Simulation summary

DFT-r2SCAN run on α-CoI₂ in P3̄m1 finished: length of lattice vector a = 4.047 angstrom, lattice constant c = 6.888 angstrom; vs measured: a = 3.968, c = 6.663 Å (CdI2 type)
r2SCAN+D4 run on beta-CdTeO₃ finished: calculated E_gap = 3.08 eV; vs measured: CdTeO3 (phase not stated): band gap 3.9 eV (direct)
r2SCAN0 run on Li3BO3 in P21/c finished: calculated smallest direct gap = 8.53 eV
DFT-HSE06 run on HgF in I4/mmm finished: length of lattice vector a = 3.834 angstrom, lattice constant c = 10.865 angstrom; vs measured: a = 3.66, c = 10.9 Å (calomel type (D3_1))
optB86b-vdW run on diamond-cubic Ge in Fd-3m finished: length of lattice vector a = 5.713 angstrom; vs measured: a = 5.658 Å (diamond, table headed low temperature)
B3LYP run on Ni3(BO3)2 in Pnnm finished: average volume per atom = 9.4 Å³/atom; vs measured: volume 9.07 Å³/atom (diffraction)
B3LYP run on antigorite (Mg₄₈Si₃₄O₈₅(OH)₆₂) finished: C33 = 198 GPa, C44 = 68.0 GPa, C66 = 16.5 GPa
RPA run on α-SnO in P4/nmm, on the r2SCAN+rVV10 structure finished: atomisation energy per atom = 4.29 eV per atom; vs measured: cohesive energy 4.3188 eV per atom (tetragonal, 0 K)
DFT-PBE run on Gd₂O₃ in Ia3̄ finished: spin moment of gadolinium = 6.79 Bohr magnetons
r2SCAN+D3 run on EuF₂ in Fm3̄m finished: shear modulus of a randomly oriented polycrystal = 33.2 GPa, aggregate Young's modulus = 87.3 GPa, Poisson's ratio of a randomly oriented polycrystal = 0.316, C11 = 126 GPa, C12 = 55.5 GPa, C13 = 55.5 GPa; vs measured: shear modulus 30.81 GPa (fluorite, 300 K, Hill average, ultrasonic pulse), Poisson's ratio 0.294 (fluorite, 300 K, Hill average, ultrasonic pulse), C11 107.4 GPa (fluorite, single crystal, 300 K, ultrasonic), C12 50.1 GPa (fluorite, single crystal, 77 K, ultrasonic)
PBE0 run on stibiocolumbite (NbSbO₄) finished: length of lattice vector a = 5.577 angstrom, b = 4.971 angstrom, lattice constant c = 11.869 angstrom; vs measured: a = 5.557, b = 4.932, c = 11.795 Å (diffraction, on the paper's own axes)
r2SCANh run on LaTi₂Al₂₀ in Fd3̄m finished: average volume per atom = 17.0 Å³/atom; vs measured: volume 17.52 Å³/atom (298 K, diffraction)
BLYP run on RhPb in P6/mmm finished: average volume per atom = 23.1 Å³/atom; vs measured: volume 20.61 Å³/atom (diffraction)
DFT-PBEsol run on Ni2MnGa in Fm-3m finished: net spin moment = 0.99 μB per atom; vs measured: saturation moment per atom 1.05 μB
PBE0 run on EuIn2As2 in P63/mmc finished: calculated E_gap = 0.34 eV; vs measured: EuIn2As2 (P63/mmc): band gap 0.1 eV (doped, infrared interband onset)
optB88-vdW run on K₂CuIn₃Se₆ in C2/c finished: enthalpy of formation = -0.77 eV per atom